{"compound": "TaNbC₂", "space_group": "P6̄", "method": "PBE", "remark": "doubtful: it includes the strain energy of another functional's geometry", "formation energy [eV atom⁻¹]": -0.13}
{"compound": "WMo7N8", "space_group": "P-6m2", "system": "+1.6% biaxial strain in the (0001) plane", "method": "vdW-DF", "DOS near E_F (about ±0.4 eV) [states/eV per atom]": 0.427}
{"compound": "antifluorite sodium sulphide", "space_group": "Fm3̄m", "lab value": "volume = 23.39 Å³/atom (diffraction)", "method": "r2SCAN", "mean atomic volume [Å³/atom]": 22.7}
{"compound": "MgCrO₄ (magnesium chromate)", "space_group": "Cmcm", "system": "+2% strain along [001], no Poisson relaxation", "method": "optB88-vdW", "calculated band gap [eV]": 2.36}
{"compound": "GaAl₂Sb₂As", "space_group": "P3m1", "method": "PET-OMAD-S (machine-learned potential)", "remark": "without LO-TO splitting", "highest optical phonon frequency at Γ [cm^-1]": 345}
{"compound": "AlGaAs2", "space_group": "Cm", "method": "LDA", "ΔE relative to the Cm configuration [meV/atom]": -0.386}
{"compound": "wurtzite GaP", "space_group": "P63mc", "system": "-1.5% biaxial strain in the (0001) plane", "lab value": "unstrained GaP (F-43m): electronic permittivity = 9.091", "method": "PBE", "lowest ω_opt(Γ) (< 0 if imaginary) [cm^-1]": 75.77, "mean clamped-ion dielectric constant": 10.21}
{"compound": "SnGe₃Si₂N₈", "space_group": "Pm", "method": "SevenNet-0 (machine-learned potential)", "modulus of rigidity (Hill average) [GPa]": 65.09, "aggregate Young's modulus Y (VRH) [GPa]": 170.1, "polycrystalline Poisson's ratio ν (Hill average)": 0.307, "Vickers hardness (empirical model) [GPa]": 9.828, "v_L (polycrystal) [km s⁻¹]": 7.024, "polycrystalline shear wave velocity [km s⁻¹]": 3.707}
{"compound": "Li₂SrGa₂", "space_group": "I4/mmm", "system": "(001) biaxial strain, ε = +3%", "method": "SCAN", "DOS near E_F (about ±0.2 eV) [states/eV per atom]": 0.302, "energy difference ΔE with respect to the unstrained lattice [meV/atom]": 6.560, "average in-plane stress (σ_xx + σ_yy)/2 (tensile > 0) [GPa]": 1.623}
{"compound": "Co5Pd3", "space_group": "Pm", "method": "SevenNet-l3i5 (machine-learned potential)", "mean atomic volume [Å³/atom]": 12.8}
{"compound": "Zn₈S₇Se", "space_group": "P3m1", "method": "MACE-MPA-0 (machine-learned potential)", "mean atomic volume [Å³/atom]": 20.7}
{"compound": "Al4HfZrC5", "space_group": "R3m", "system": "+1.5% biaxial strain in the (0001) plane, other dimensions held", "method": "PET-OMat-S (machine-learned potential)", "energy difference ΔE with respect to the unstrained lattice [meV/atom]": 7.912, "average in-plane stress (σ_xx + σ_yy)/2 (tensile > 0) [GPa]": 6.763}